DFT results

non-SCC DFTB (tight binding) run on low quartz (silica), +0.75% biaxial strain in the (0001) plane finished: V/N = 12.5 Å3/atom; vs measured: unstrained SiO2 (P3221): volume = 12.56 Å³/atom (diffraction)
GGA-PBEsol run on SrFe₂ZrO₆ (P4/mmm) finished: V/N = 10.2 Å3/atom
LDA run on 2H-zinc sulfide, -2% uniaxial strain along [11-20] finished: V/N = 18.9 Å3/atom; vs measured: unstrained ZnS (P63mc): volume = 19.81 Å³/atom (diffraction)
GGA-PBEsol run on B1 silicon carbide finished: V/N = 8.2 Å3/atom; vs measured: SiC (R3m): volume = 10.35 Å³/atom (diffraction)
GGA-PBE run on Ta₂Se₅ (Cmmm) finished: V/N = 28.7 Å3/atom
r²SCAN run on Ta₂Nb₄C₃ (Cm) finished: V/N = 14.0 Å3/atom
GGA-PBEsol run on TaTiSi2 (P21/m) finished: V/N = 14.8 Å3/atom
AM05 run on rorisite (CaFCl) (P4/nmm), +1.2% biaxial strain in the (100) plane finished: V/N = 17.4 Å3/atom; vs measured: unstrained CaFCl (P4/nmm): volume = 17.23 Å³/atom (diffraction)